Compound  Space group  Case  measured  Theory  Remark  Atomic volume [Å³/atom]
ordered Rb0.5Na0.5SnCl3  #146  -  -  PET-MAD-S 1.6 (machine-learned potential)  -  32.8
SiSe  #36  -  -  r2SCAN+rVV10  -  24.4
CaS3  #41  ε_biax = -2.25% in the (001) plane  -  LDA  -  19.9
fluorite-type NiSi2  -  ε_biax = +3.6% in the (111) plane  unstrained NiSi2 (Fm-3m): volume 13.17 Å³/atom (diffraction)  GFN1-xTB (tight binding)  -  15.4
AgPdSn2  P4/mmm  -  -  r²SCAN  -  20.5
MnGa  #63  -  -  HISS  -  16.8
CoNi3F4Br4  Cm  -  -  rVV10  not the ground state  18.6
AgAlSiS4  #82  ε_biax = -0.5% in the (001) plane  -  r2SCAN+D4  -  21.6